{"compound": "SnGeO2", "space_group": "P4/nmm, No. 129", "system": "neutral oxygen vacancy (V_O) (next to 4 Ge), 32-atom simulation cell, with respect to the elemental phases", "method": "SevenNet-0 (machine-learned potential)", "remark": "doubtful: it includes the strain energy of another functional's geometry", "formation enthalpy [eV]": 3.35}
{"compound": "SnGe2SeTe2", "space_group": "P3m1, No. 156", "system": "neutral tin vacancy (V_Sn), 24-atom simulation cell, with respect to the elemental phases", "method": "PET-OMat-S (machine-learned potential)", "formation enthalpy [eV]": 0.83}
{"compound": "hafnium titanium nitride (Hf2TiN3)", "space_group": "C2/m, No. 12", "method": "vdW-DF-cx", "density of electronic states g(E) within roughly 0.4 eV on either side of the Fermi level [states/eV per atom]": 0.337}
{"compound": "barium lead titanium oxide (BaPbTi2O6)", "space_group": "I4mm, No. 107", "method": "PBE+U", "volume [Å^3/atom]": 13.1}
{"compound": "Li2CdPb intermetallic", "space_group": "Fm-3m, No. 225", "system": "indium at the cadmium position (In_Cd), 1 out of 8", "method": "PET-OMat-S (machine-learned potential)", "substitutional energy [eV]": -0.02}
{"compound": "Nb4Se7Te", "space_group": "P3m1", "system": "Sb substituting for Nb (site 4 of 4), 1 in 12", "method": "PBE+D3(BJ)", "substitutional energy [eV]": 3.35}
{"compound": "CaF2-type cobalt disilicide (111) surface", "system": "15.3 Å thick film", "observed": "CoSi2 (Fm-3m): work function 4.77 eV (photoemission in ultrahigh vacuum)", "method": "WC", "E_vac − E_F [eV]": 5.06}
{"compound": "aluminum tantalum niobium oxide (Al2TaNbO8)", "space_group": "Cm, No. 8", "system": "cadmium at the aluminum position (Cd_Al) (site 1 of 2), 1 out of 6", "method": "PBEsol", "substitutional energy [eV]": 7.58}
{"compound": "Sn3SiGe4", "space_group": "P-43m, No. 215", "method": "LDA", "remark": "doubtful", "density of electronic states g(E) within roughly 0.4 eV on either side of the Fermi level [states/eV per atom]": 0.062}
{"compound": "NbSiC2 (11-20) surface", "space_group": "P3m1, No. 156", "system": "8.0 Å thick film", "method": "PBE", "specific surface energy [J/m^2]": 1.71}
{"compound": "3R-molybdenum diselenide", "space_group": "R3m, No. 160", "observed": "MoSe2 (P63/mmc): smallest direct gap 1.55 eV (single crystal, 300 K, A exciton transition energy, exciton binding not added, piezoreflectance)", "method": "HSE06@PBE", "calculated E_g^dir [eV]": 1.963}
{"compound": "potassium barium ruthenium oxide (KBa3Ru2O9)", "space_group": "P63/mmc, No. 194", "system": "neutral oxygen vacancy (V_O) (6-fold site), supercell of 30 atoms", "method": "LDA", "remark": "doubtful: the moment doesn't fit the electron count, so bands are partly filled on this k-mesh", "total magnetic moment per cell [μ_B]": 8.592, "largest atomic spin magnetic moment [μ_B]": 1.524}
{"compound": "scandium indium nitride (Sc5InN6)", "space_group": "C2/m, No. 12", "system": "carbon at the nitrogen position (C_N) (next to 1 In and 5 Sc), 1 out of 12", "method": "PBEsol", "substitutional energy [eV]": 3.85}
{"compound": "CoCu5 intermetallic", "space_group": "P2/m, No. 10", "system": "(001) surface, 18.5 Å thick film", "method": "RPBE", "net magnetic moment μ [μB/atom]": 0.24}
{"compound": "TaC", "space_group": "F-43m", "system": "(110) surface, 17.0 Å film", "method": "r2SCAN", "density of electronic states g(E) within roughly 0.2 eV on either side of the Fermi level [states/eV per atom]": 0.318}
{"compound": "In3P2As", "space_group": "P-3m1", "system": "Si substituting for P, 1 in 8", "method": "PBEsol", "substitutional energy [eV]": 0.99}
{"compound": "InAl3Sb3As", "space_group": "R3m, No. 160", "method": "PBEsol", "ρ [g/cc]": 4.577, "average nearest-neighbor distance [Å]": 2.590, "lattice constant a [Å]": 8.667, "c-axis lattice parameter [Å]": 10.64, "In–neighbour distance averaged over the 4 closest atoms [Å]": 2.748, "Al–neighbour distance averaged over the 4 closest atoms [Å]": 2.628}
{"compound": "rhombohedral lanthanum gallate", "space_group": "R-3c, No. 167", "observed": "volume 11.91 Å³/atom (diffraction)", "method": "SevenNet-0 (machine-learned potential)", "volume [Å^3/atom]": 12.2}
{"compound": "HP3-silicon disulfide (110) surface", "system": "9.5 Å thick film", "method": "PBE+D3(BJ)", "IP [eV]": 6.63}
{"compound": "PbFe2TiO6", "space_group": "R3", "system": "neutral Fe vacancy (site 1 of 2), 40-atom cell, from the pure elements", "method": "PBEsol", "formation enthalpy [eV]": 2.81}
{"compound": "In2NAs", "space_group": "P3m1, No. 156", "method": "PET-MAD-S 1.6 (machine-learned potential)", "formation energy per atom [eV atom⁻¹]": -0.01}
{"compound": "hafnium titanium silicide (HfTiSi4)", "space_group": "P-1, No. 2", "system": "neutral interstitial oxygen atom (O_i), supercell of 36 atoms", "method": "PBE", "density of electronic states g(E) within roughly 0.4 eV on either side of the Fermi level [states/eV per atom]": 0.291}
{"compound": "C54 TiSi2", "space_group": "Fddd", "system": "neutral Si vacancy, under -3% of biaxial strain in the (010) plane, 36-atom cell, Si-rich", "method": "SevenNet-l3i5 (machine-learned potential)", "formation enthalpy [eV]": 1.63}
{"compound": "indium gallium phosphide (InGaP2)", "space_group": "P3m1, No. 156", "system": "(11-20) surface, 10.0 Å thick film", "method": "HSE06@PBE", "conduction band minimum below the vacuum level [eV]": 3.62}